When westerveldite (iron monoarsenide) (+0.75% (100) biaxial strain) is calculated with PBEsol, the length of lattice vector a is 5.351 angstrom, the b lattice parameter is 3.243 angstrom, the lattice parameter c is 6.005 angstrom, the density is 8.335 g cm⁻³, the mean nearest-neighbour distance is 2.306 angstrom and the shortest As–neighbor distance in the first coordination shell is 2.306 angstrom. Experimentally, FeAs (Pnma) has a = 5.456, b = 3.328, c = 6.031 Å (4 K, neutron powder diffraction, on the paper's own axes). Experimentally, unstrained FeAs (Pnma) has a density of 7.83 g/cm³.

We ran PBEsol on Fe2PtNi9 in P4/mmm (+1% (001) biaxial strain) and found that its length of lattice vector a is 3.567 angstrom, its lattice parameter c is 10.41 angstrom, its density is 10.47 g cm⁻³, its mean nearest-neighbour distance is 2.458 angstrom, its shortest Ni–neighbor distance in the first coordination shell is 2.439 angstrom and its longest center-to-vertex distance in the Ni coordination polyhedron is 2.560 angstrom.